Computed values

HSE06 gives a (001)-oriented surface of trirutile MgBi2O6 (14.7 Å thick film) a computed band gap of 1.67 eV. In experiments on bulk MgBi2O6 (P42/mnm), the band gap is 1.8 eV (powder, optical band gap).